Simulation summary

KNbO3 in Pm-3m, at 8 GPa / WC / atomic volume 12 Å³ per atom; vs expt.: KNbO3 (P4mm) at ambient pressure: volume = 12.98 Å³/atom (diffraction)
N1 Ti4 in Cmce / PBEsol / formation enthalpy -0.9 eV atom⁻¹
TiPt3Li2 in Cmmm / LDA / density of states N(E) averaged over approximately EF ± 0.2 eV 0.300 states/eV per atom
lithium orthoniobate (Li3NbO4) in I-43m / PBEsol / absorption edge at α = 10 μm⁻¹ 4.500 eV / 589 nm reflectivity 14.61 % / index of refraction at 589 nm 2.238 / extinction coefficient k at 589 nm 0.000 / index of refraction at 193 nm 1.756 / extinction coefficient k at 193 nm 1.020
LuSF in R-3m, +1.12% shear strain between [0001] and [11-20] / r2SCAN (remark: without LO-TO splitting) / maximum zone-center phonon frequency (no LO-TO splitting) 473 cm⁻¹
Cu2 S1 Se3 Si1 Zn1 in P1 / PBEsol / calculated minimum vertical band gap 0.842 eV
Ba2ScAgO4 in P4/mmm / PBEsol / atomic volume 17 Å³ per atom
Cl3 O1 P1 in Pmn2_1, under 1.5 GPa / r²SCAN+D3(BJ) / median energy of optical transitions 10.65 eV
strontium hafnate (SrHfO3) in Cmcm / PBEsol / harmonic average of the effective mass of holes over crystal directions 2.350 m₀
In2 Mg3 Ru2 in R-3m / PBEsol / formation enthalpy -0.1 eV atom⁻¹
Ni1 Os2 W1 in P4/mmm / PBEsol / density of states N(E) averaged over approximately EF ± 0.2 eV 0.475 states/eV per atom / avg. Fermi velocity vF 5.574 10⁵ m/s / G_Hill 186.5 GPa / E_Hill 475.9 GPa / elastic modulus C11 557.4 GPa / elastic modulus C12 220.1 GPa
O4 V1 W1 in Pmn2_1 / PBEsol / magnetization M 0.2 μB per atom
ordered Hf0.125Ti0.875S in P-6m2 / WC / calculated energy band gap 0.0 eV
Cd2 S7 Zn5 in R3m / PET-OMat-S (machine-learned potential) / formation enthalpy -0.7 eV atom⁻¹
C5 Hf1 Nb2 Si2 in R3m, -1.5% (0001) biaxial strain / PBEsol / density of states N(E) averaged over approximately EF ± 0.2 eV 0.384 states/eV per atom / E_strained − E_unstrained 6.825 meV atom⁻¹ / average in-plane stress (σxx + σyy)/2 (tensile > 0) -5.688 GPa
Nb1 Pt2 Ta3 W2 in Pmm2 / optB88-vdW / calculated energy band gap 0.0 eV
Co2 Ir1 Mo1 Si5 in Cm / r2SCAN / calculated density 7.219 g/cm^3 / average nearest-neighbor distance 2.346 angstrom / unit cell dimension a 13.03 angstrom / lattice parameter b 3.785 angstrom / c lattice constant 5.591 angstrom / lattice parameter β (conventional cell) 114.2 degrees
O6 Ru1 Sc1 Sr2 in C2/m / PBEsol / atomic volume 12 Å³ per atom
Ag1 F6 K1 Pt1 in P312 / PBEsol (remark: without LO-TO splitting) / maximum zone-center phonon frequency (no LO-TO splitting) 566 cm⁻¹
Al3 Pt1 Ti2 in Cmmm / optB88-vdW / calculated energy band gap 0.0 eV
Ag2 Al3 Cu1 Y3 in P-62m / SCAN / density of states N(E) averaged over approximately EF ± 0.2 eV 0.489 states/eV per atom
Al12 Mo1 in Im-3 / PBEsol / atomic volume 16 Å³ per atom
plutonium (Pu) in Fddd, (010) in-plane biaxial strain of +3.6%, no out-of-plane cell relaxation / revTPSS / density of states N(E) averaged over approximately EF ± 0.2 eV 2.319 states/eV per atom / avg. Fermi velocity vF 2.312 10⁵ m/s
Bi1 Pb2 Se6 Ti1 in R-3, -2% (0001) biaxial strain / r2SCAN / density of states N(E) averaged over approximately EF ± 0.2 eV 0.464 states/eV per atom / E_strained − E_unstrained 3.292 meV atom⁻¹ / average in-plane stress (σxx + σyy)/2 (tensile > 0) -0.921 GPa
Mo1 Nb1 Se2 Te2 in P3m1 / rVV10 / formation enthalpy -0.4 eV atom⁻¹
Al3 Co1 Ir1 Ni1 Zr3 in P-62m / SevenNet-0 (machine-learned potential) / polycrystalline transverse sound velocity 1.613 km s⁻¹ / ΘD (elastic) 213.7 K
Ag1 I6 Na1 in P-1 / HSE06 / atomic volume 47 Å³ per atom
As2 S1 Sb2 Te5, freestanding sheet / PBEsol / CBM depth below vacuum 4.3 eV
CrFe5Al2 in I4/mmm, -1.2% uniaxial strain along [001] / r2SCAN (remark: doubtful: it relaxed to a cell whose proportions differ from the given one's by over 8%) / magnetization M 1.5 μB per atom
Ag4 La1 O4 Y3 in I4mm, -1% (100) biaxial strain / AM05 / density of states N(E) averaged over approximately EF ± 0.4 eV 0.233 states/eV per atom
Al1 As3 Ga4 Sb2 in Imm2, +0.75% (100) biaxial strain / HSE06 / unit cell dimension a 4.135 angstrom / lattice parameter b 4.184 angstrom / c lattice constant 29.43 angstrom / calculated density 5.049 g/cm^3 / average nearest-neighbor distance 2.533 angstrom / shortest Sb–neighbor distance in the first coordination shell 2.617 angstrom
Ca1 Mg2 Ni1 Se4 in Fmmm / r2SCAN (remark: doubtful) / me* 2.95 m₀